DFT results

## TiFe (space group Pm-3m), (110) surface, no spin
r2SCAN results
vacuum work function: 4.5 eV

## monoclinic (H3O)Cd(HCl)BrClF (space group C2/m)
r2SCAN+rVV10 results
bulk modulus K: 19 GPa

## triclinic H8Si9C4O15F6 (space group P1)
r2SCAN results
calculated Eg: 4.3 eV

## hexagonal Hf2Zr2WC5 (space group P63/mmc)
r2SCAN results
atomic volume: 12 Å³/atom

## V3(PO4)2 (space group R-3m)
r2SCAN+U results
shear modulus: 89 GPa
Young's modulus (Y): 225 GPa

## MAB phase Mn2AlB2 (space group Cmmm), neutral Al vacancy
r2SCAN results
change in total cell magnetization due to one vacancy: 0.00 μ_B

## rhombohedral MoGa6Al7Sb6As7P (space group R3)
r2SCAN+rVV10 results
atomic volume: 25 Å³/atom

## Na2Pb(OH)6 (space group R-3)
HSE06 results
calculated direct gap Eg^dir: 4.16 eV

## rhombohedral TiSnB2O6 (space group R-3)
a learned potential, on a structure that the potential relaxed and DFT didn't results
MLIP-relaxed volume (no DFT relaxation): 10.97 Å³/atom
MLIP formation energy (MLIP-relaxed structure, no DFT relaxation): -2.562 eV per atom
ML-potential decomposition energy (negative if stable, structure relaxed by the potential and not by DFT): 76 meV/atom

## orthorhombic CuCl2 (copper dichloride) (space group Pnnm)
r2SCAN+rVV10 results
largest local moment: 0.57 μ_B
spontaneous magnetization: 0.00 T
lowest energy among non-FM spin configurations, referenced to FM: -3 meV per magnetic atom
measured: CuCl2 (monoclinic layered, C2/m): ordered moment = 0.5 μB (for Cu, 2 K, neutron powder diffraction)

## Bi5As11O23 (space group P1)
r2SCAN+rVV10 results
bulk modulus K: 29 GPa

## Ca16Y31CoO64 (space group R-3m)
r2SCAN results
enthalpy of formation: -3.6 eV per atom

## Dy2Au2Sn (space group P42/mnm), (101) surface
r2SCAN results
remark: on (101), next to Au, Dy and Sn
dissociation barrier of adsorbed N2 (r2SCAN): 1.42 eV
dissociative adsorption barrier of gas-phase N2 (r2SCAN): 0.79 eV
r²SCAN transition state energy for dissociative chemisorption of N2: 0.79 eV

## rhombohedral Sr3Zn2As2S2 (space group R-3m)
r2SCAN+rVV10 results
bulk modulus K: 59 GPa

## tetragonal WCrGe (space group I4/mmm)
r2SCAN results
shear modulus: 111 GPa
Young's modulus (Y): 273 GPa

## Li2FeO2 (space group Immm)
r2SCAN+U results
atomic volume: 10 Å³/atom

## monoclinic Er4Mg7Ge6 (space group C2/m)
r2SCAN results
enthalpy of formation: -0.6 eV per atom

## trigonal Ba3Ga3Ge2NbO14 (space group P321)
HSE06 results
calculated Eg: 5.0 eV

## rhombohedral Sc2Fe3Co (0001) surface (space group R-3m)
r2SCAN results
surface formation energy: 2.2 J/m2

## cubic Ce8ON7 (space group Fm-3m), without spin polarization
r2SCAN results
crystal density: 8.07 g/cm³
atomisation energy per atom: 6.13 eV per atom
density of states at the Fermi level: 1.073 per eV per atom

## tetragonal Sc3SbAs (space group P4/nmm)
PBEsol results
atomic volume: 21 Å³/atom

## orthorhombic LaYO3 (space group Pnma), (100) surface
r2SCAN results
surface formation energy: 1.1 J/m2

## monoclinic Zn2Be4SeS5 (space group Cm)
HSE06 results
calculated Eg: 4.4 eV

## tetragonal Ni4Si (space group I4/m)
r2SCAN results
atomic volume: 10 Å³/atom